DFT results

Crystal	Space group	Case	Method	Remark	Result	measured
BrCdI	-	two-dimensional structure, +1.6% biaxial strain in its plane	DFT-PBE	without LO-TO splitting	highest optical phonon frequency at Γ 147 cm^-1	-
orthorhombic F$_{7}$LiMnZr	No. 63	-	PBE+U	-	maximum spin magnetic moment on a single atom 4.690 μB	-
rhombohedral La$_{2}$MgNi$_{9}$	No. 160	-	DFT-PBE	-	average volume per atom 15 Å^3/atom	-
cubic perovskite CsF$_{3}$Hg	-	-	HSE06@PBE	-	calculated minimum direct band gap 5.038 eV	-
monoclinic In$_{2}$N$_{7}$Sc$_{5}$	No. 12	-0.75% biaxial strain in the (001) plane	DFT-PBEsol	-	average volume per atom 11 Å^3/atom	-
monoclinic AlN$_{4}$Y$_{3}$	No. 12	-	MACE-MPA-0 (machine-learned potential)	-	average volume per atom 13 Å^3/atom	-
orthorhombic FeMn$_{2}$Pd$_{3}$	No. 47	-	DFT-PBEsol	not the ground state; doubtful	E$_{f}$ 0.0 eV/atom	-
Ga-I	-	-	PBE+rVV10L	-	average volume per atom 20 Å^3/atom	volume 19.47 Å³/atom (diffraction)
trigonal CSi	No. 156	-	GW (G0W0 from PBE)	-	calculated minimum direct band gap 3.096 eV	CSi (3C, F-43m): smallest direct gap 6.0 eV (298 K)
Cd6STe5	Cm	-	DFT-PBE	-	E$_{f}$ -0.5 eV/atom	-
hexagonal ordered Hf$_{0.5}$Ti$_{0.5}$N	No. 187	+1% uniaxial strain along [1-100]	DFT-PBE	-	DOS within ~0.2 eV of E$_{F}$ 0.283 states/eV per atom; energy relative to the unstrained structure 1.518 meV/atom; σ (uniaxial, tension positive) 4.448 GPa	-
monoclinic NiPtSi$_{4}$Zr$_{2}$	No. 6	+1% biaxial strain in the (001) plane	DFT-r2SCAN	-	DOS within ~0.2 eV of E$_{F}$ 0.282 states/eV per atom	-
monoclinic Nb$_{2}$S$_{5}$	No. 10	at 3 GPa	DFT-PBEsol	-	unit cell dimension a 4.810 angstrom; b 4.687 angstrom; c 7.513 angstrom; density 3.579 g/cc; average nearest-neighbour interatomic distance 2.349 angstrom; average of the 6 shortest interatomic distances from the Nb site 2.385 angstrom	-
PtPdGe2	Pmn21	+2% uniaxial strain along [100]	DFT-PBE	-	DOS within ~0.2 eV of E$_{F}$ 0.293 states/eV per atom; energy relative to the unstrained structure 2.088 meV/atom; σ (uniaxial, tension positive) 1.816 GPa	-
rhombohedral ordered AlP$_{0.5}$As$_{0.5}$	No. 160	-	DFT-PBEsol	-	density 3.070 g/cc; average nearest-neighbour interatomic distance 2.396 angstrom; unit cell dimension a 3.939 angstrom; c 38.61 angstrom; average of the 4 shortest interatomic distances from the Al site 2.413 angstrom	-
1T-HfSe$_{2}$	-	-	PET-MAD-S 1.6+D3(BJ) (machine-learned potential)	-	Voigt–Reuss–Hill shear modulus 27.80 GPa; polycrystalline Young's modulus (Hill) 67.90 GPa; elastic constant C$_{11}$ 116.7 GPa; elastic constant C$_{12}$ 22.64 GPa; elastic constant C$_{13}$ 11.10 GPa; elastic constant C$_{33}$ 62.23 GPa	-
orthorhombic ordered AlP$_{0.25}$As$_{0.75}$	No. 25	+0.75% biaxial strain in the (001) plane	DFT-PBE	doubtful	conduction-band effective mass 0.30 m_0	-
trigonal Al$_{2}$Ge$_{2}$Te$_{5}$	No. 164	+1.2% biaxial strain in the (0001) plane	rev-vdW-DF2	-	average volume per atom 28 Å^3/atom	-
Mo2Co	Fm-3m	at 16 GPa	rev-vdW-DF2	-	DOS within ~0.2 eV of E$_{F}$ 1.183 states/eV per atom	-
CdZnO2	P3m1	-1.5% biaxial strain in the (0001) plane	revPBE	-	energy relative to the unstrained structure 2.424 meV/atom; average of the two in-plane principal stresses (tension taken as positive) -1.967 GPa	-
tetragonal CoFe$_{2}$Ni	No. 123	-	DFT-r2SCAN	-	net magnetization 2.2 μB/atom	-
orthorhombic BiSbTe$_{3}$	No. 26	+0.8% biaxial strain in the (001) plane	PET-OMAD-S+D3(BJ) (machine-learned potential)	-	energy relative to the unstrained structure 0.780 meV/atom; average of the two in-plane principal stresses (tension taken as positive) 0.514 GPa	-
tetragonal BrI$_{2}$PbRb	No. 123	-	PET-OMAD-S (machine-learned potential)	-	lowest zone-center optical phonon frequency (negative if imaginary) -30.90 cm^-1	-
CHf$_{2}$In MAX phase	-	-1.2% uniaxial strain along [1-100]	DFT-PBE	-	unit cell dimension a 3.299 angstrom; c 14.93 angstrom; density 11.34 g/cc; average nearest-neighbour interatomic distance 2.483 angstrom; minimum first-shell distance around Hf 2.260 angstrom; distance from Hf to its farthest first-shell neighbor 2.275 angstrom	unstrained CHf2In (P63/mmc): a = 3.309, c = 14.723 Å (powder), density 11.57 g/cm³ (theoretical density from lattice parameters)